DFT results

SCAN run on PbCdSSe [P3m1, #156], -0.5% strain applied along the [11-20] axis finished: calculated smallest direct gap = 1.143 eV
HSEsol run on B3N2P [P-6m2, #187] finished: calculated smallest direct gap = 0.305 eV
GW (G₀W₀@PBEsol) run on orthorhombic tridymite (silica) [C222_1, #20] finished: calculated smallest direct gap = 8.791 eV [experiment: SiO2 (P42/mnm): optical gap = 8.75 eV (single crystal, 290 K, optical absorption threshold)]
HSE03 run on sodium arsenide (Na3As) [P6_3/mmc, #194], fixed Na3Sb cell finished: calculated smallest direct gap = 0.191 eV
GGA-PBE run on LuCuNCl [P3m1, #156] finished: calculated smallest direct gap = 2.151 eV
HSE03 run on scandium bismuth aluminum oxide Sc2BiAlO6 [R3, #146] finished: calculated smallest direct gap = 3.479 eV
GGA-PBEsol run on indium yttrium aluminum nitride In2YAl3N6 [Cm, #8], +0.5% isotropic strain within the (001) plane finished: calculated smallest direct gap = 1.574 eV
optB88-vdW run on titanium orthosilicate (TiSiO4) [C2, #5], +3% strain applied along the [001] axis finished: calculated smallest direct gap = 3.503 eV
PBE+D3(BJ) run on W2S3Se [P3m1, #156], +3% uniaxial deformation along [11-20], cell otherwise fixed finished: calculated smallest direct gap = 1.242 eV
GGA-PBE run on barium lanthanum gallium oxide BaLaGaO4 [I4mm, #107], +3% strain applied along the [001] axis finished: calculated smallest direct gap = 3.093 eV
PBE0@PBE run on wurtzite tin carbide [P6_3mc, #186], +0.75% isotropic strain within the (0001) plane finished: calculated smallest direct gap = 2.096 eV
PW91 run on spinel cadmium thioaluminate finished: calculated smallest direct gap = 2.462 eV [experiment: CdAl2S4 (tetragonal, I-4): band gap = 4.2 eV (approximate)]